Calculated properties

We ran optB86b-vdW on CdZn3SeS2Te [Cm] (remark: doubtful: the gap is so narrow that the bands may be inverted) and found that its harmonic average of the effective mass of holes over crystal directions is 0.238 m₀.

When In3AlP3Bi [Cm, #8] is calculated with PBEsol, the computed E_gap is 0.00 eV.

When KNaLi2Se2 [P4mm, #99] is calculated with LDA, the optical transition energy (median) is 5.524 eV.

We ran WC on BaCa2Sb2 [P-3m1, #164] and found that its harmonic average of the effective mass of holes over crystal directions is 0.481 m₀.

When Ag3CoAl4 [P4/mmm] is calculated with r²SCAN+rVV10, the net spin moment is 0.11 μB/atom.

In the lab, YNiSb (F-43m) shows a thermal conductivity of 2.3 W/(m K) (300 K, lattice part). We ran PET-OMat-S (machine-learned potential) on YNiSb [F-43m] and found that its Tr(κ_L)/3 at 300 K is 8.082 W m⁻¹ K⁻¹ and its κ_l,avg (300 K, no isotope scattering) is 8.304 W m⁻¹ K⁻¹.

We ran PBEsol on InGaAs2 [P3m1, #156] (remark: without LO-TO splitting) and found that its top zone-centre optical mode is 257 1/cm.

We ran PBEsol on In4Si3GeO14 [R-3m, #166] and found that its average high-frequency dielectric constant is 4.435, its isotropically averaged refractive index n(λ → ∞) is 2.106 and its double refraction (n_e − n_o) is -0.023.

Experiment gives unstrained Li2O (Fm-3m) an electronic permittivity of 2.68 (infrared reflectivity) and a refractive index of 1.644 (at 589.3 nm, 293 K). We ran PBEsol on α-Li2O (+4.5% shear strain between [001] and [110]) and found that its lowest Γ-point phonon frequency excluding acoustic modes (imaginary reported as negative) is 405.2 1/cm, its average high-frequency dielectric constant is 2.947 and its isotropically averaged refractive index n(λ → ∞) is 1.717.

When Ti4WMo3C4 [R3m] is calculated with r2SCAN, the average volume per atom is 12.6 A^3/atom.

We ran PBEsol on BaMg3Te4 [Pm-3m, #221] (remark: doubtful: the cell and its end members may not have kept one structure) and found that its mixing enthalpy with respect to Fm-3m BaTe and Fm-3m MgTe is 216.1 meV atom⁻¹.

When Ta2Pt [I4/mcm, #140] is calculated with r2SCAN, the average volume per atom is 17.6 A^3/atom.

When HfZrIr2As2 [P-4m2, #115] is calculated with PET-OMat-S (machine-learned potential), the lowest Γ-point phonon frequency excluding acoustic modes (imaginary reported as negative) is 98.12 1/cm.

We ran r2SCAN on CrMn2Ga [Fm-3m] (+1.2% biaxial strain in the (001) plane) (remark: doubtful: the run may have ended in a false, metastable or unconverged electronic or spin state) and found that its crystal density is 6.255 g cm⁻³, its mean nearest-neighbour (NN) spacing is 2.713 Å, its d_min(Ga–first shell) is 2.713 Å, its longest Ga–X distance (X = first-shell neighbor) is 2.713 Å and its strain perpendicular to the (001) plane is 1.597 %.

When WPd3 [I4/mmm] is calculated with r2SCAN, the average volume per atom is 14.8 A^3/atom.

We ran LDA on Hf4CB3 [Pm-3m] and found that its average volume per atom is 13.0 A^3/atom.